First-principles data

rock-salt SeTh / r²SCAN+rVV10 / theoretical bandgap energy: 0.00 eV [observed: band gap = 0 eV (a metal, no gap)]
orthorhombic Be₂F₅Li (Ccc2) / r²SCAN+rVV10 / atomic volume: 11.8 A^3/atom
orthorhombic AuLa₂Rh₂ (Cmmm) / r2SCAN meta-GGA / atomic volume: 23.2 A^3/atom
orthorhombic F₅Zn₂ (Immm) / r²SCAN+rVV10 / density ρ: 4.33 g/cm³ / formation energy ΔE_cp relative to the most competing phases: 104 meV/atom / cohesive energy (E_coh): 3.27 eV atom⁻¹ / N(E_F): 0.34 per eV per atom
cubic Ir₃Pa₃Sb₄ (I-43d) / r2SCAN meta-GGA / density ρ: 13.00 g/cm³ / formation energy ΔE_cp relative to the most competing phases: -168 meV/atom / cohesive energy (E_coh): 5.97 eV atom⁻¹
cubic PdSSn (P2₁3) / r²SCAN, of the electrons alone, at long wavelengths / birefringence Δn: 0.000 / RI: 5.246
Ru5B7 (P-6m2) / r2SCAN meta-GGA / line resistivity at 8 nm linewidth and 300 K (square cross-section, r2SCAN): 11.5 μΩ·cm
Nb3As2Se5 (Pm-3m) / r2SCAN meta-GGA / total magnetic moment per atom: 0.00 μB per atom
trigonal GaYZn (P-3m1) / r2SCAN meta-GGA / total magnetic moment per atom: 0.00 μB per atom
orthorhombic Ga₂N₄TiZn (Pmn2₁) / r2SCAN meta-GGA / atomic volume: 11.7 A^3/atom
La (Fm-3m) / a learned potential, at 300 K with vibrations, on a structure that the potential relaxed and DFT didn't / V(300 K) from an ML potential including phonons: 37.08 A^3/atom [observed: La (P63/mmc): volume = 37.42 Å³/atom (diffraction)]
TaI2OF5 (Cm) / r2SCAN meta-GGA / principal component of the electric field gradient at the iodine nucleus: 222.20 10²¹ V/m² / η_Q(I): 0.02 / highest ¹²⁷I NQR frequency: 1108.8 MHz
monoclinic F₂PRbS₂ (C2/c) / r²SCAN+rVV10 / total magnetic moment per atom: 0.00 μB per atom
tetragonal Al₃Li₅P₂Si₂ (P4₂/nmc) / HSE06 hybrid DFT / atomic volume: 16.6 A^3/atom
orthorhombic IrLuP (Pnma) / r²SCAN, for the best-conducting or the mean polarisation (remark: above a zero of ε1 at 1.18 eV that is too damped to count) / lowest plasmon excitation energy (polarization-averaged or polarized along the best-conducting direction): 19.81 eV
NaAcSb2Se (P21/m) / r²SCAN+rVV10, for the best-conducting or the mean polarisation / lowest plasmon excitation energy (polarization-averaged or polarized along the best-conducting direction): 12.25 eV
tetragonal Br₅RbTl₄ (P4/mmm) / r²SCAN+rVV10 / total magnetic moment per atom: 0.00 μB per atom
monoclinic CCaN₅Na (P2/m) / r2SCAN meta-GGA / total magnetic moment per atom: 0.00 μB per atom
Hf3Zr3ReBi2 (Amm2) / r2SCAN meta-GGA / density ρ: 11.54 g/cm³ / formation energy ΔE_cp relative to the most competing phases: 39 meV/atom / cohesive energy (E_coh): 5.68 eV atom⁻¹ / N(E_F): 0.60 per eV per atom
orthorhombic HInSSe (Cmc2₁) / r²SCAN+rVV10 / total magnetic moment per atom: 0.00 μB per atom
tetragonal H₄IrLi₄ (I4/m) / r²SCAN+rVV10 / heat of formation: -0.45 eV atom⁻¹
tetragonal LaPdSi₃ (I4mm), element: Pd / r²SCAN, with a core hole / mean Pd 3d5/2 core-level binding energy from core-hole calculations: 337.64 eV / site-to-site spread in Pd 3d5/2 binding energy (max − min): 0.00 eV
cubic CuGeNb₆ (Pm-3) / r2SCAN meta-GGA / density ρ: 8.56 g/cm³ / formation energy ΔE_cp relative to the most competing phases: 91 meV/atom / cohesive energy (E_coh): 5.90 eV atom⁻¹ / N(E_F): 1.23 per eV per atom
Pd2AuTl (I4/mmm) / r2SCAN meta-GGA / heat of formation: -0.21 eV atom⁻¹